First-principles data

[r2SCAN+U with independent particles and HSE06's gap, at long wavelengths] rutile-type MnF2, using the r2SCAN+U-optimized structure: optical refractive index = 1.50, Δn = 0.0215 [experiment: refractive index = 1.476 (rutile, single crystal), size of the birefringence = 0.029 (at 632 nm)]
[PBE0] Cu3Au-type HfRh3: Debye temperature = 434 K [experiment: Debye temperature = 400 K (calorimetric, annealed 3 h at 1700 C)]
[AM05] monoclinic Pr2Te4O11 (C2/c): lattice parameter a = 12.661 Å, lattice parameter b = 5.268 Å, c-axis length = 16.528 Å, β angle = 104.67 °
[DFT (PBE)] thio-LISICON Li4GeS4: volume = 19 A^3/atom [experiment: volume = 18.59 Å³/atom (diffraction)]